Simulation summary

Task: estimate the PET-MAD-S 1.6 (machine-learned potential) result for cubic perovskite potassium tantalate.
Answer: volume 12.7 Å³/atom
When it is measured, the volume is 12.69 Å³/atom (298 K, diffraction).

Q: What does PET-OMAD-S+D3(BJ) (machine-learned potential) give for epsilon-indium monoselenide?
A: The volume is 27.3 Å³/atom.